Computed values

benitoite-type TiBaSi₃O₉ was studied in r2SCAN+rVV10, where its formation enthalpy equals -3.2 eV atom⁻¹. As measured, SnS2 (P-3m1) has a formation enthalpy of -40 kcal/mol (298 K). Within BLYP, 2H-SnS2 (P-3m1) (remark: it relaxed far from the starting structure) is found to have a formation enthalpy of -0.3 eV atom⁻¹. When BeH2 (phase not stated) is measured, the formation enthalpy is -19 kJ/mol (298 K). α-BeH2 (Ibam) was studied in rVV10, where its formation enthalpy equals -0.1 eV atom⁻¹. Bi₂Cs₃I₆Cl₃ (No. 164) was studied in B3LYP (remark: it relaxed far from the starting structure), where its formation enthalpy equals -1.2 eV atom⁻¹. alpha-BaZn2As2 (Pnma) was studied in DFT-HSE06, where its formation enthalpy equals -0.8 eV atom⁻¹. Sr2SnSe5 (P21212) was studied in DFT-HSE06, where its formation enthalpy equals -1.3 eV atom⁻¹. Ti₃SiC₂ MAX phase was studied in rVV10, where its formation enthalpy equals -0.8 eV atom⁻¹. K2Te (Fm-3m) was studied in DFT-PBE, where its formation enthalpy equals -1.0 eV atom⁻¹. Within r2SCAN0, CsCl-type PdLu is found to have a formation enthalpy of -1.0 eV atom⁻¹. As measured, ZrMo2 (Fd-3m) has a formation enthalpy of -17.4 kJ/mol (powder, high-temperature direct synthesis calorimetry). Within HSE06+D3, C15 ZrMo2 (Fd-3m) is found to have a formation enthalpy of -0.1 eV atom⁻¹. In the lab, TeI4 (phase not stated) shows a formation enthalpy of -41.1 kJ/mol (298 K). ε-TeI₄ was studied in LAK, where its formation enthalpy equals -0.1 eV atom⁻¹. Ag₂RbSbS₄ (No. 154) was studied in vdW-DF2, where its formation enthalpy equals -0.5 eV atom⁻¹.